Simulation summary

According to DFT-PBE, RhCo3 [Cmmm] (+0.8% biaxial strain in the (010) plane) has a volume per atom of 12.0 Å³ per atom.
According to DFT-PBE, Nb2P5 [Pnma] has a volume per atom of 16.0 Å³ per atom.
According to DFT-PBE, La2WS6 [R-3] (at 1.5 GPa) has a volume per atom of 21.8 Å³ per atom.
According to rVV10, CuGeO2 [P4/nmm] has a volume per atom of 14.6 Å³ per atom.
At the PET-OMAD-S (machine-learned potential) level, NbZrTi2Si4 [Pmmm] shows a volume per atom of 15.4 Å³ per atom.
According to DFT-PBEsol, anti-Ruddlesden-Popper Ca4P2O has a volume per atom of 21.1 Å³ per atom.
At the rev-vdW-DF2 level, MoTeO6 [Pmn2_1] (-1% (010) biaxial strain) shows a volume per atom of 12.1 Å³ per atom.
At the DFT-PBEsol level, ScFeO3 [R3c] shows a volume per atom of 9.8 Å³ per atom.
According to r2SCAN+rVV10, HfPtS2Se2 [Pm] (uniaxially strained by -3% along [010]) has a volume per atom of 21.7 Å³ per atom.
At the DFT (LDA) level, InTlS2-III [P6_3/mmc] shows a volume per atom of 22.8 Å³ per atom. Experiment gives it a volume of 23.63 Å³/atom (diffraction).
At the DFT (LDA) level, ordered CdS0.75Se0.25 [Pm] shows a volume per atom of 24.4 Å³ per atom.
At the PET-MAD-S 1.6 (machine-learned potential) level, Cd3Be3S5Se [P3m1] (uniaxially strained by +1% along [0001]) shows a volume per atom of 20.2 Å³ per atom.
According to PET-MAD-S 1.6 (machine-learned potential), ZrCuSi2 [P4/nmm] (-2% (001) biaxial strain) has a volume per atom of 15.2 Å³ per atom.
According to PET-OMat-S+D3(BJ) (machine-learned potential), Mg4Zn3O7 [R3m] (-0.5% (0001) biaxial strain) has a volume per atom of 9.5 Å³ per atom.
According to DFT-PBEsol, L12 Fe3Pd (ferromagnetically ordered) has a volume per atom of 12.5 Å³ per atom. In the lab, Fe3Pd (Pm-3m) shows a volume of 13.91 Å³/atom (diffraction).
According to PBE+D3(BJ), AlB3N4 [Pmm2] (under 2 GPa) has a volume per atom of 9.7 Å³ per atom.
According to SevenNet-0 (machine-learned potential), alpha-PbO2-type germanium oxide has a volume per atom of 9.5 Å³ per atom. As measured, GeO2 (P42/mnm) has a volume of 9.21 Å³/atom (diffraction).
According to DFT-PBEsol, LiBaLaTeO6 [F-43m] has a volume per atom of 12.6 Å³ per atom.
At the DFT (LDA) level, LiFeP [P4/nmm] shows a volume per atom of 12.6 Å³ per atom.
At the PBE+U level, RbPdFeF5 [Imma] shows a volume per atom of 16.7 Å³ per atom.
At the DFT-PBEsol level, Nb3Al5 [Pmmm] (-1.5% biaxial strain in the (001) plane) shows a volume per atom of 15.8 Å³ per atom.
At the DFT-PBE level, ordered PtGe0.5Si0.5 [Pmma] (-1.5% (001) biaxial strain) shows a volume per atom of 15.4 Å³ per atom.
At the DFT-PBE level, Pt3NiGeSi3 [Pm] (under 16 GPa) shows a volume per atom of 13.8 Å³ per atom.
According to DFT-PBEsol, MnAu2 [I4/mmm] has a volume per atom of 16.1 Å³ per atom.
At the PET-OMat-S (machine-learned potential) level, BaTaAu4Al4 [P4mm] shows a volume per atom of 20.2 Å³ per atom.
According to DFT-PBE, Chevrel phase Mo6FeSe8 has a volume per atom of 20.2 Å³ per atom.
According to DFT-PBE, Zr3Mo3Bi2 [R32] has a volume per atom of 19.9 Å³ per atom.
According to PBE+D3(BJ), TaSnSe4 [P-3m1] (-3% (0001) biaxial strain) has a volume per atom of 22.3 Å³ per atom.
At the rigid-ion Morse (force field) level, Ni4ZnO5 [Immm] (+3% (001) biaxial strain) shows a volume per atom of 9.6 Å³ per atom.
According to DFT-PBEsol, PbC2SiO8 [P3m1] has a volume per atom of 16.9 Å³ per atom.
At the DFT-PBEsol level, MgZn4S3Se2 [R3m] shows a volume per atom of 21.1 Å³ per atom.
At the DFT-PBEsol level, C36 NbCo2 shows a volume per atom of 12.2 Å³ per atom. Measurements on NbCo2 (Fd-3m) find a volume of 12.95 Å³/atom (diffraction).